Computed values

Q: What does PBE+D3(BJ) give for SnSiO4 [Cc]?
A: The conduction-band effective mass is 0.75 m₀.

Task: estimate the rVV10 result for InAl5N5Sb [P3m1].
Answer: a 3.200 Å, c lattice constant 19.42 Å, calculated density 4.257 g/cm3 and mean nearest-neighbor separation 2.001 Å

Task: estimate the DFT (LDA) result for rutile-type zirconia (+1.2% isotropic strain within the (001) plane).
Answer: calculated smallest valence-to-conduction band gap at the same k-point 3.514 eV
As measured, unstrained ZrO2 (monoclinic, P21/c) has a smallest direct gap of 5.3 eV (electron energy loss spectroscopy).

Task: estimate the PET-OMat-S (machine-learned potential) result for NiRu3 [P-6m2] (+1% isotropic strain within the (0001) plane).
Answer: cell volume per atom 13.4 Å^3/atom

Task: estimate the PBE+U result for Cs5Mn2O5Rb [Cm].
Answer: a 7.536 Å, unit-cell parameter b 12.70 Å, c lattice constant 7.505 Å and β (conventional cell) 95.20 °

Q: What does DFT (LDA) give for 1T-SnSe2 [P-3m1]?
A: The calculated smallest valence-to-conduction band gap at the same k-point is 0.646 eV.
Experiment gives SnSe2 (P-3m1) a smallest direct gap of 1.62 eV (CdI2 type (C6), direct transition, optical absorption).

Q: What does AM05 give for Au2S (gold(I) sulfide) [Pn-3m] (P = 6 GPa)?
A: The calculated smallest valence-to-conduction band gap at the same k-point is 1.745 eV.

Task: estimate the rigid-ion Morse (force field) result for Mg3ZnSn2O8 [R-3m] (-0.8% uniaxial strain along [0001]).
Answer: elastic strain energy 0.539 meV/atom and uniaxial stress (tension positive) -1.867 GPa

Task: estimate the PBE+D3 result for Li3Bi (lithium bismuthide) [P6_3/mmc] (under uniaxial strain of -1.6% in the [0001] direction).
Answer: calculated smallest valence-to-conduction band gap at the same k-point 0.985 eV

Q: What does DFT (LDA) give for pyrochlore lanthanum zirconate (uniaxial strain ∥ [001]: -2.4%, transverse dimensions constant)?
A: The calculated electronic band gap is 3.71 eV.

Task: estimate the DFT (LDA) result for AlInO3 [R3c] (under uniaxial strain of -3% in the [11-20] direction).
Answer: lowest zone-centre optic mode frequency (negative when imaginary) 150.9 1/cm

Q: What does DFT-PBEsol give for Ba2CoHgO4 [P4/mmm]?
A: The ΔHf is -1.71 eV atom⁻¹.